Cs3Bi2Br9 (P-3m1): calculated and measured properties

Highest zone-center phonon (calculated without LO-TO splitting). Calculations give 187.6 cm⁻¹ with GGA-PBEsol, 189.8 cm⁻¹ with r²SCAN and 195 cm⁻¹ with r2SCAN+rVV10. Measurements give 191.1 cm⁻¹ (powder, 295 K, Raman scattering).

Density. Calculations give 4.427 g/cm³ with HSE, 4.58 g/cm³ with r²SCAN, 4.82 g/cm³ with r2SCAN+rVV10, 4.32 g/cm³ with GGA-PBE, 4.795 g/cm³ with GGA-PBEsol and 4.9 g/cm³ with HSE06+D3. Experiment gives 4.65 g/cm³.